Simulation summary

formula  symmetry  case  measured  theory  remark  result
rhombohedral Sr$_{4}$PtO$_{6}$  R-3c  +1% [1-100] uniaxial strain  -  SevenNet-0 (machine-learned potential)  -  energy difference ΔE with respect to the unstrained lattice 0.487 meV per atom; longitudinal stress in uniaxial tension (+) or compression (−) 1.020 GPa
Pb2SeTe  Pm  +3% biaxial strain in the (010) plane, other dimensions held  -  r2SCAN meta-GGA  -  CBM effective mass 0.26 m_e
cubic PbNbO$_{3}$  Pm-3m  -  -  DFT (PBEsol)  -  mean atomic volume 13.2 A^3/atom
monoclinic ordered In$_{0.75}$Ga$_{0.25}$P  Cm  -  In0.75Ga0.25P (P63mc): band gap = 1.6 eV (nanostructure, 10 K, photoluminescence assigned to band-to-band emission)  HSE06@PBE  -  calculated lowest direct bandgap 1.148 eV
HfTiSi4  Amm2  -  -  DFT (PBEsol)  -  mean atomic volume 14.9 A^3/atom
K2NiF4-type Sr$_{2}$CrO$_{4}$  -  -  -  DFT (PBEsol)  -  mean density of states in a window of roughly ±0.2 eV centred on E$_{F}$ 0.371 states/eV per atom; spin polarization near the Fermi level 89.77 %; maximum atom-resolved spin moment 1.474 μ_B
MnBiSbTe$_{4}$  -  sheet  -  HSEsol  -  E$_{vac}$ − E$_{VBM}$ 5.09 eV
tetragonal SmPtGa$_{3}$  I-4m2  -  -  r2SCAN meta-GGA  -  mean density of states in a window of roughly ±0.2 eV centred on E$_{F}$ 0.963 states/eV per atom; spin polarization near the Fermi level 55.33 %; maximum atom-resolved spin moment 5.324 μ_B
monoclinic ordered AgBr$_{0.5}$I$_{0.5}$  C2/m  shear strain of +3.6% between the [010] and [100] directions  -  PBE+D3(BJ)  doubtful  harmonic mean of the directional hole effective masses 0.520 m_e
Hg5S4Te  I-4m2  +3% biaxial strain in the (100) plane, other dimensions held  -  MACE-MPA-0 (machine-learned potential)  -  energy difference ΔE with respect to the unstrained lattice 15.66 meV per atom; average in-plane stress (tensile positive) 2.700 GPa
rhombohedral ScLuO$_{3}$  R3  -  -  MACE-MPA-0 (machine-learned potential)  -  E$_{form}$ -3.75 eV/atom
orthorhombic aluminum orthoniobate  Pmn2$_{1}$  -  -  MACE-MPA-0 (machine-learned potential)  -  modulus of rigidity (Hill average) 41.83 GPa; modulus of elasticity (Hill average) 112.7 GPa; Poisson's ratio (Hill) 0.347; v$_{L}$ (polycrystal) 6.944 km s⁻¹; isotropic aggregate V$_{S}$ 3.364 km s⁻¹; Debye temperature derived from elastic moduli 469.6 K